Calculated properties

Task: estimate the MACE-MPA-0+D3(BJ) (machine-learned potential) result for Pb2GaNbO6 (I4/m) (remark: without LO-TO splitting).
Answer: highest Γ-point phonon frequency 764 cm-1

Q: What does PBE0 give for Zn2SnO4 (Cmmm) (remark: without LO-TO splitting)?
A: The highest Γ-point phonon frequency is 677 cm-1.
Experimentally, Zn2SnO4 (inverse spinel, Fd-3m) has a highest zone-centre phonon of 667 cm⁻¹ (ceramic, 300 K, Raman spectroscopy).

Q: What does MACE-MPA-0 (machine-learned potential) give for Sr2Ru4Si3Ge (Amm2) (at 7.5 GPa) (remark: without LO-TO splitting)?
A: The highest Γ-point phonon frequency is 363 cm-1.

Task: estimate the r²SCAN result for Sc2YGaN4 (C2/m) (remark: without LO-TO splitting).
Answer: highest Γ-point phonon frequency 646 cm-1

Q: What does PBEsol give for ordered CdS0.5Se0.25Te0.25 (I-42m, tetragonal) (remark: without LO-TO splitting)?
A: The highest Γ-point phonon frequency is 266 cm-1.

Task: estimate the GFN1-xTB (tight binding) result for NbSi4C5 (P3m1, trigonal) (remark: without LO-TO splitting).
Answer: highest Γ-point phonon frequency 810 cm-1

Q: What does PBEsol give for Zn3In2O6 (R3m, rhombohedral) (+3% biaxial strain in the (0001) plane, other dimensions held) (remark: without LO-TO splitting)?
A: The highest Γ-point phonon frequency is 608 cm-1.

Task: estimate the PBEsol result for In2Ag2SnSb (P4mm) (remark: without LO-TO splitting).
Answer: highest Γ-point phonon frequency 128 cm-1

Q: What does PBEsol give for Mg3Hg2Te5 (R3m) (at 1 GPa) (remark: without LO-TO splitting)?
A: The highest Γ-point phonon frequency is 275 cm-1.

Q: What does rVV10 give for Ga2PbBr6 (R3, rhombohedral) (-1.5% biaxial strain in the (0001) plane) (remark: without LO-TO splitting)?
A: The highest Γ-point phonon frequency is 292 cm-1.

Q: What does SevenNet-l3i5 (machine-learned potential) give for Ca2ZnNi2 (Immm, orthorhombic) (+1.6% biaxial strain in the (100) plane, other dimensions held) (remark: without LO-TO splitting)?
A: The highest Γ-point phonon frequency is 208 cm-1.

Q: What does r²SCAN give for CaZn7O8 (P3m1, trigonal) (+0.75% biaxial strain in the (10-10) plane) (remark: without LO-TO splitting)?
A: The highest Γ-point phonon frequency is 555 cm-1.

Task: estimate the HSE06 result for CsRbSe (P4_2/mmc, tetragonal) (remark: without LO-TO splitting).
Answer: highest Γ-point phonon frequency 105 cm-1

Q: What does MACE-MPA-0 (machine-learned potential) give for Mg2PtO4 (Pbam) (remark: without LO-TO splitting)?
A: The highest Γ-point phonon frequency is 583 cm-1.

Q: What does PBEsol give for SiSn (R-3m) (remark: without LO-TO splitting)?
A: The highest Γ-point phonon frequency is 380 cm-1.

Q: What does SevenNet-l3i5 (machine-learned potential) give for CaLaNb2O6 (R32, rhombohedral) (remark: without LO-TO splitting)?
A: The highest Γ-point phonon frequency is 545 cm-1.